First-principles data

CaMg2Ge2 [I4/mmm] was studied in PET-OMat-S (machine-learned potential), where its volume equals 22.6 Å³ per atom.

NaCdF3 [R3c, #161] (uniaxial strain ε = -1% along [11-20]) was studied in SevenNet-l3i5 (machine-learned potential), where its volume equals 15.0 Å³ per atom.

CN [Pnnm] (at 16 GPa) was studied in DFT-LDA, where its volume equals 5.9 Å³ per atom.

Within MACE-MPA-0 (machine-learned potential), Sr3Ru2O7 [I4/mmm, #139] ((110)-plane biaxial strain: +1%) is found to have a volume of 13.6 Å³ per atom. When unstrained Sr3Ru2O7 (I4/mmm) is measured, the volume is 12.96 Å³/atom (diffraction).

Mg2Pt2ZnIn [P-4m2, #115] was studied in r2SCAN meta-GGA, where its volume equals 19.8 Å³ per atom.

Within MS0, Lu2C [R-3m] is found to have a volume of 20.4 Å³ per atom.

Ti2Fe2Rh2AlGa [P-4m2, #115] was studied in WC, where its volume equals 13.0 Å³ per atom.

PtW2Te3Se3 [R3] was studied in r2SCAN+rVV10, where its volume equals 24.3 Å³ per atom.

Within rVV10, NbMo3SSe7 [P3m1, #156] ((0001)-plane biaxial strain: -0.8%) is found to have a volume of 21.1 Å³ per atom.

Bi2SbAsS6Se2 [P1, #1] was studied in PET-MAD-S 1.6 (machine-learned potential), where its volume equals 30.4 Å³ per atom.

Within rVV10, La2SiBr2 [R-3m] is found to have a volume of 33.5 Å³ per atom.

BiSbTe2O7 [C2/c] was studied in DFT (PBEsol), where its volume equals 15.7 Å³ per atom.

Within r2SCAN+D4, SiBr4 [I-43m, #217] is found to have a volume of 39.0 Å³ per atom. As measured, SiBr4 (P21/c) has a volume of 33.91 Å³/atom (147 K, diffraction).

IrPt2Al4 [C2/m, #12] was studied in DFT (PBEsol), where its volume equals 15.4 Å³ per atom.

Cs2NaAlI6 [P-3m1, #164] was studied in DFT-LDA, where its volume equals 38.5 Å³ per atom.

PtAg3 [Pm-3m] was studied in EAM (force field), where its volume equals 15.9 Å³ per atom.

Within optPBE-vdW, Ir5Ag [P4/mmm] is found to have a volume of 15.2 Å³ per atom.

Within MACE-MPA-0 (machine-learned potential), Ba2DySbO6 [Fm-3m] is found to have a volume of 15.4 Å³ per atom. In experiments on it, the volume is 14.98 Å³/atom (diffraction).

Within DFT (PBEsol), Rb2SiH6 [Fm-3m, #225] ((111)-plane biaxial strain: -1%) is found to have a volume of 13.8 Å³ per atom.

Within r2SCAN meta-GGA, KHf3O2 [Immm] is found to have a volume of 17.6 Å³ per atom.

Within HSE06 hybrid DFT, Ca2Pt2In [C2/c, #15] ((100)-plane biaxial strain: +0.5%) is found to have a volume of 23.0 Å³ per atom.

Within r2SCAN meta-GGA, ordered W0.6Mo0.4N [Cm, #8] ((001)-plane biaxial strain: -0.5%) is found to have a volume of 10.2 Å³ per atom.

Y3Ga2SnGe [Cm, #8] was studied in r2SCAN meta-GGA, where its volume equals 23.4 Å³ per atom.

Rb2K2Pb2SnSi [Amm2] was studied in r2SCAN meta-GGA, where its volume equals 41.7 Å³ per atom.

Within r2SCAN meta-GGA, Ba2CoPtN [P4/mmm, #123] (at 2 GPa) is found to have a volume of 22.4 Å³ per atom.

Hg8SeTe7 [Fmm2] was studied in r2SCAN meta-GGA (remark: doubtful), where its volume equals 34.8 Å³ per atom.

Within DFT (PBEsol), PdSi2 [C2/m, #12] is found to have a volume of 15.4 Å³ per atom.

Within GFN1-xTB (tight binding), ordered GaP0.5As0.5 [P3m1, #156] is found to have a volume of 23.2 Å³ per atom.

Within HSE06 hybrid DFT, AgYTe2 [I-42d] is found to have a volume of 37.4 Å³ per atom.

CaHg3STe3 [Amm2] was studied in SCAN, where its volume equals 34.4 Å³ per atom.

Ti12Cu3Ni [I4/mmm, #139] was studied in r2SCAN meta-GGA, where its volume equals 15.6 Å³ per atom.

Within SevenNet-l3i5 (machine-learned potential), TiCo2 [I41/amd, #141] is found to have a volume of 12.2 Å³ per atom. Experimentally, TiCo2 (Fd-3m) has a volume of 12.55 Å³/atom (diffraction).